DFT results

When ordered Ga0.625Al0.375As (R3m) (uniaxially strained by +0.5% along [11-20]) is calculated with r2SCAN meta-GGA, the volume is 22.9 Å³/atom.

We ran GGA-PBEsol on Ni8Pt2Pd (C2/m) and found that its volume is 11.7 Å³/atom.

When Mo6Ta5Nb (Immm) (at 3 gigapascals) is calculated with PET-MAD-S 1.6 (machine-learned potential), the volume is 16.5 Å³/atom.

We ran HSE06 hybrid DFT on Sc2AgLiSe4 (I-4) and found that its volume is 27.2 Å³/atom.

We ran r²SCAN+D3(BJ) on C2H5AsO2 (P1) (at 4 gigapascals) and found that its volume is 9.0 Å³/atom.

We ran EAM (force field) on MoNi7 (P-6m2) and found that its volume is 11.5 Å³/atom.

We ran r2SCAN meta-GGA on PtPd2V3 (P4/mmm) and found that its volume is 13.9 Å³/atom.

We ran GGA-PBEsol on Ta3Hf3Si4 (Amm2) (uniaxially strained by -2% along [100]) and found that its volume is 16.4 Å³/atom.

We ran GGA-PBEsol on ZnPtCoO4 (Imma) and found that its volume is 10.9 Å³/atom.

When antifluorite Rb2O (at 2 gigapascals) is calculated with optB88-vdW, the volume is 24.4 Å³/atom. Measurements on Rb2O (Fm-3m) at ambient pressure find a volume of 25.52 Å³/atom (diffraction).

We ran MACE-MPA-0 (machine-learned potential) on MnCo2 (I4/mcm) and found that its volume is 11.2 Å³/atom.

We ran r2SCAN meta-GGA on Y5LaSb6 (C2/m) and found that its volume is 30.8 Å³/atom.

We ran r²SCAN+SOC on ordered BaMg0.75Zn0.25 (P4/mmm) and found that its volume is 39.7 Å³/atom.

When ZnInAsSe (R3m) (+3% biaxial strain in the (0001) plane) is calculated with SevenNet-0 (machine-learned potential), the volume is 27.8 Å³/atom.

We ran GGA-PBEsol on Al3Cu2Ir (P-3m1) and found that its volume is 13.1 Å³/atom.

When ZnSnPb2S4 (Pm) (at 4 gigapascals) is calculated with PET-OMAD-S (machine-learned potential), the volume is 23.7 Å³/atom.

We ran rSCAN on TlY2RbSe4 (P-6m2) and found that its volume is 29.8 Å³/atom.

We ran MACE-MPA-0 (machine-learned potential) on CuCa2O3 (Immm) and found that its volume is 12.9 Å³/atom. As measured, it has a volume of 12.56 Å³/atom (diffraction).

When TcBa2Se4 (I4/mmm) (-1.2% biaxial strain parallel to (100)) is calculated with PET-OMAD-S (machine-learned potential), the volume is 26.8 Å³/atom.

When W2AlInS8 (Cm) is calculated with SevenNet-0 (machine-learned potential), the volume is 20.9 Å³/atom.

When AlMoV2 (P42/mmc) (uniaxially strained by -0.5% along [110]) is calculated with r2SCAN meta-GGA, the volume is 14.2 Å³/atom.

We ran r²SCAN+rVV10 on MoTa2S4Se2 (P-6m2) (+3% biaxial strain parallel to (0001)) and found that its volume is 21.6 Å³/atom.

We ran r²SCAN+rVV10 on AlCu6Ge (P4/mmm) and found that its volume is 12.1 Å³/atom.

When FePSe (P21/c) (uniaxially strained by -0.75% along [001]) is calculated with HSE06 hybrid DFT, the volume is 14.0 Å³/atom.